Simulation summary

1. magnesium germanium nitride (MgGeN2) [P3m1], (11-20) slab, 16.0 Å film: vdW-DF-C09 ionization potential 4.4 eV
2. CdZnO2 [R3m], phosphorus substituting for oxygen (P_O) (next to 1 Cd and 3 Zn), 7.14% P: PBE (remark: doubtful) net spin moment of the cell 1.074 μB
3. GeSiO4(0 0 1) surface [P21], 7.0 Å film: PET-MAD-S 1.6 (machine-learned potential) surface energy 1.7 J/m²
4. Sb2Se2Te [R3m], under +3% of biaxial strain in the (0001) plane: PBE+D3(BJ) lattice constant a 4.230 Å, lattice constant c 27.88 Å [experiment: unstrained Sb2Se2Te (R3m): a = 4.112, c = 29.495 Å (diffraction)]
5. CoNiAs2 [P-3m1], (11-20) surface, 3.6 Å film: r2SCAN density of states within about 0.2 eV of the Fermi level 0.468 states/eV per atom
6. tetragonal potassium hydrogen difluoride(1 0 0) surface, 5.6 Å film: PBE0@PBE electron affinity 0.9 eV
7. dibarium nitride (Ba2N) [R-3m]: r2SCAN lattice constant a 4.011 Å, lattice constant c 22.91 Å, density 4.506 g/cm³, mean distance to the nearest neighbour 2.753 Å, shortest distance between two atoms 2.753 Å [experiment: a = 4.029, c = 22.425 Å (293 K, diffraction)]
8. RhSn [P213]: PBEsol density of states within about 0.2 eV of the Fermi level 0.277 states/eV per atom